compound & symmetry & case & functional & remark & result \\
\hline
K$_4$Th$_3$O$_8$ & C2/m & - & GGA-PBE & - & E$_{form}$ -2.75 eV per atom \\
Cs$_4$PbMnS$_4$ & I-4 & - & GGA-PBE & - & ρ 4.32 g/cm^3; signed distance to the hull of all other phases (positive above) 99 meV per atom; cohesive energy of the solid 3.02 eV per atom \\
RbK5O3 & I-4m2 & - & r²SCAN & - & E$_{form}$ -1.11 eV per atom \\
Li3AlP2 & Ibam & - & a fit to the RPA's screening (on r2SCAN's bands) & - & screening wavenumber 1.17 Å⁻¹ \\
K$_3$(BH$_4$)H$_2$ & P3m1 & - & GGA-PBE & - & ρ 1.30 g/cm^3; signed distance to the hull of all other phases (positive above) 23 meV per atom; cohesive energy of the solid 2.54 eV per atom \\
NbVF$_6$ & P-1 & - & r2SCAN+U & - & maximum atomic magnetic moment μ$_{max}$ 2.20 μB; spontaneous magnetization 0.40 T; energy by which FM order is favored over the best competing order 2 meV per magnetic atom \\
MnFeAs & Pnma & - & r²SCAN & - & magnetic moment 0.00 Bohr magnetons per atom \\
KReO$_2$F$_4$ & P-42$_1$m & - & r2SCAN+rVV10 & - & magnetic moment 0.00 Bohr magnetons per atom \\
Ce$_3$Au$_3$Sb$_4$ & I-43d & - & the Hubbard-I limit (on PBEsol, with multiplets scaled to measurement) & - & valence of the f ion in the Hubbard-I limit 3; Hubbard-I charge-transfer energy Δ$_{CT}$ (filled bands → f shell) 3.8 eV \\
LuInIr2S6 & R3 & - & r²SCAN & - & computed energy gap 1.07 eV \\
CaFe$_6$Ga$_6$ & Immm & - & r²SCAN & - & computed energy gap 0.00 eV \\
Rb$_4$C$_{12}$(CO$_3$) & Pm & - & r2SCAN+rVV10 & - & magnetic moment 0.00 Bohr magnetons per atom \\
KMn2F6 & Fm-3m & - & r2SCAN+U & - & maximum atomic magnetic moment μ$_{max}$ 3.87 μB; spontaneous magnetization 0.81 T; abs((N_↑ − N_↓)/(N_↑ + N_↓)) at E$_F$ 100 %; energy by which FM order is favored over the best competing order 18 meV per magnetic atom \\
Pt$_3$Sn$_2$Bi$_2$ & P6$_3$/mmc & - & r²SCAN & - & mean atomic volume 24.5 Å3/atom \\
Ca$_3$Mg$_2$Si$_2$B$_{12}$ & I4/mmm & - & r²SCAN & - & mean atomic volume 12.8 Å3/atom \\
Hf$_4$TiN$_4$Cl & P-3m1 & - & GGA-PBE & - & ρ 10.34 g/cm^3; signed distance to the hull of all other phases (positive above) 18 meV per atom; cohesive energy of the solid 6.93 eV per atom; electronic DOS g(E$_F$) 0.40 per eV per atom \\
In$_2$Ti$_3$TeO$_{12}$ & C2 & - & r²SCAN & - & E$_{form}$ -2.42 eV per atom \\
LiZnP & F-43m & - & HSEsol & - & E$_{form}$ -0.64 eV per atom \\
Rb$_2$HgF$_4$ & I4/mmm & - & HSEsol & - & computed energy gap 3.54 eV \\
V$_2$TcO$_5$ & C2/c & - & r2SCAN+U & the magnetic order is undecided & magnetic moment 0.00 Bohr magnetons per atom \\
Al4SiC4 & P63mc & - & GGA-PBE & - & E$_{form}$ -0.07 eV per atom \\
HfPtCu & Cmcm & - & r²SCAN & - & ρ 14.72 g/cm^3; cohesive energy of the solid 6.14 eV per atom; electronic DOS g(E$_F$) 0.358 per eV per atom \\
(SBrF$_2$)(BF$_4$) & P-1 & - & r2SCAN+D4 & - & E$_{form}$ -2.09 eV per atom \\
GdPtAu$_4$ & R3m & - & r²SCAN & - & mean atomic volume 19.2 Å3/atom \\
Mg$_2$RuH$_4$ & Cmcm & - & r2SCANh & - & magnetic moment 0.00 Bohr magnetons per atom \\
Cu(OH)F & P2$_1$2$_1$2$_1$ & - & r²SCAN & - & magnetic moment 0.00 Bohr magnetons per atom \\
Mg$_3$Br$_4$Cl$_2$ & Imma & - & r2SCAN+rVV10 & - & mean atomic volume 25.0 Å3/atom \\
Ba2OICl & Ima2 & - & HSE & - & computed energy gap 4.27 eV \\
NaTlI4 & F222 & - & GGA-PBE & - & magnetic moment 0.00 Bohr magnetons per atom \\
chalcopyrite CaGeN$_2$ & - & - & GGA-PBE & - & mean atomic volume 13.6 Å3/atom \\
YCoIrGa2 & P4/nmm & no spin & GGA-PBE & - & computed energy gap 0.00 eV \\
Mn$_2$Co$_4$GaAs & P4/mmm & - & r²SCAN & - & E$_{form}$ -0.25 eV per atom \\